- cubic V-Al-Sn compound V6AlSn (Pm-3, #200), neutral vacant Sn site (Va_Sn), 32-atom host supercell: r2SCAN+SOC (remark: doubtful: the average over energy may be far from the value at the Fermi level itself, and can even change the other way) near-Fermi-level density of states (DOS, window half-width ≈ 0.4 eV) 1.432 states/eV per atom
- BeZnTe2 (Cm), (010) surface, 4.1 Å film: PBEsol+D3(BJ) valence band maximum below the vacuum level 5.53 eV
- tetragonal scandium indium aluminum nitride (Sc2InAlN4) (P4/mmm, #123), (110) facet, 11.1 Å thick film: r2SCAN computed band gap 0.81 eV
- tetragonal cupric oxide (CuO) (P42/mmc, #131), neutral vacant O site (Va_O), +1.5% biaxial strain in the (001) plane, 32-atom supercell: PBEsol near-Fermi-level density of states (DOS, window half-width ≈ 0.4 eV) 0.568 states/eV per atom
- zircon-type scandium vanadate, Ir substitutional on Sc (Ir_Sc), 1 of 6 replaced: r2SCAN+rVV10 computed width of the largest electronic gap close to EF 1.434 eV, computed ε(lowest unoccupied) − ε(highest occupied) 1.434 eV [experiment: undoped ScVO4 (I41/amd): optical gap 3.49 eV (77 K, lowest band of the luminescence excitation spectrum)]
- triclinic Rb2Al2Se3S (P1, #1): PET-MAD-S 1.6 (machine-learned potential) B0 17 GPa
- La2Ni3PdAu3 (Cm): MACE-MPA-0 (machine-learned potential) (remark: doubtful: the cell and its end members may not have kept one structure) enthalpy of mixing ΔH_mix from the Fmmm end members La2Ni3Pd4 and La2Ni3Au4 -4.231 meV per atom
- KNaGdTaO5 (P4/nmm), (100) surface, 5.6 Å film: PBEsol CBM depth below vacuum 2.10 eV
- monoclinic Pd-Cu compound PdCu4 (C2/m, #12): MEAM (force field) Voigt–Reuss–Hill shear modulus 50.44 GPa, VRH Young's modulus 136.6 GPa, single-crystal elastic constant C11 209.1 GPa, single-crystal elastic constant C12 118.4 GPa, single-crystal elastic constant C13 138.9 GPa, single-crystal elastic constant C33 193.7 GPa
- tetragonal Mo-Ru-Al compound MoRuAl(110) slab (I4mm, #107), 6.2 Å thick film: r2SCAN computed band gap 0.00 eV
- MoNiP (Pnma): vdW-DF2 (remark: doubtful: it includes the strain energy of another functional's geometry) enthalpy of formation -0.17 eV/atom
- tetragonal Sr-Sc-Pt-Zn compound Sr2ScPt4Zn3 (P-4m2, #115), neutral vacant Sc site (Va_Sc), 40-atom host supercell: r2SCAN+SOC near-Fermi-level density of states (DOS, window half-width ≈ 0.4 eV) 0.359 states/eV per atom
- hexagonal Ta-Pd compound TaPd3(0001) slab (P63/mmc, #194), 11.5 Å thick film: HSE03 computed band gap 0.00 eV
- trigonal Cd2ZnSSe2 (P3m1, #156), Al substitutional on Zn (Al_Zn), 1 of 4 replaced: r2SCAN computed width of the largest electronic gap close to EF 1.103 eV, computed ε(lowest unoccupied) − ε(highest occupied) 0.000 eV
- monoclinic ordered InP0.5Sb0.5 (P21/m, #11): BEEF-vdW near-Fermi-level density of states (DOS, window half-width ≈ 0.2 eV) 0.394 states/eV per atom
- W2MoS4Te2 (Cm), sheet, 1 layer: HSE06+D3 cleavage energy Ecl 0.39 J m-2
- tetragonal Ti-Pt compound Ti2Pt (I4/mmm, #139), Ag substitutional on Pt (Ag_Pt), 1 of 9 replaced: HSEsol near-Fermi-level density of states (DOS, window half-width ≈ 0.4 eV) 0.435 states/eV per atom
- tetragonal lithium orthoniobate (Li3NbO4) (I4/mmm, #139), (100) facet, 6.1 Å thick film: PBEsol computed band gap 1.64 eV
- Ca2MgS3 (P-3m1), Cl substituting for S (next to 6 Ca), 1 in 12: HSE12s (remark: doubtful) total magnetic moment per cell 0.500 Bohr magnetons, maximum spin magnetic moment on a single atom 0.021 Bohr magnetons
- MgTiN2 (R-3m): OFR2 (remark: doubtful: it includes the strain energy of another functional's geometry) enthalpy of formation -1.58 eV/atom
- tetragonal La3GeN(100) slab (P4/mbm, #127), 10.5 Å thick film: r2SCAN+rVV10+SOC near-Fermi-level density of states (DOS, window half-width ≈ 0.2 eV) 0.811 states/eV per atom
- monoclinic ordered ZrSe0.5S1.5 (Pm, #6): rVV10 average volume per atom 23.9 Å^3/atom
- Rh3CuAl2 (P4/mmm): HSE06 near-Fermi-level density of states (DOS, window half-width ≈ 0.4 eV) 0.333 states/eV per atom
- tetragonal Cu-Zn-Al compound Cu4Zn4Al (I4/mmm, #139): r2SCAN lattice parameter a 7.790 Å, c-axis length 3.801 Å, ρ 7.814 g/cc, avg. NN distance rNN 2.575 Å, min. internuclear distance 2.572 Å
- tetragonal Nb-Au compound Nb3Au2 (I4/mmm, #139), Ir substitutional on Au (Ir_Au), doped with 10% iridium: LDA near-Fermi-level density of states (DOS, window half-width ≈ 0.4 eV) 0.705 states/eV per atom
- monoclinic hafnium tantalum carbide (Hf2Ta4C5) (C2/m, #12), Si substitutional on C (Si_C) (next to 6 Hf), 1 of 15 replaced: AM05 (remark: doubtful: it includes the strain energy of another functional's geometry) substitution energy E_sub 1.37 eV
- trigonal titanium iron aluminum silicide (Ti3FeAl3Si2) (P31m, #157), As substitutional on Si (As_Si), 1 of 6 replaced: r2SCAN substitution energy E_sub -0.07 eV
- Hf4SeS3Te4 (Cm): HSE06+D3(BJ) (remark: doubtful: it includes the strain energy of another functional's geometry) enthalpy of formation -1.35 eV/atom
- hexagonal strontium copper germanide (SrCuGe) (P63/mmc, #194), neutral vacant Ge site (Va_Ge), supercell size: 24 atoms, reference: pure elements: r2SCAN+SOC defect formation enthalpy ΔHf 1.83 eV
- orthorhombic MgZr3Pt2PdAl2 (Amm2, #38): PBEsol θD from elastic constants 282.4 K
- tetragonal Sr-Mg-Ga-Sn compound Sr2MgGa3Sn4 (P-4m2, #115), neutral Mg antisite on the Sr site (Mg_Sr), 30-atom host supercell: r2SCAN mean radial displacement of the defect's first coordination shell (positive outward) -0.047 Å, maximum host-atom displacement 0.191 Å
- monoclinic Ag2Al2STe3 (C2, #5), P substitutional on S (P_S), 1 of 6 replaced: r2SCAN lattice parameter a 13.04 Å, lattice parameter b 6.284 Å, c-axis length 6.148 Å, average nearest-neighbor distance at the 4-coordinate dopant site 2.374 Å, change in average atomic volume -0.064 %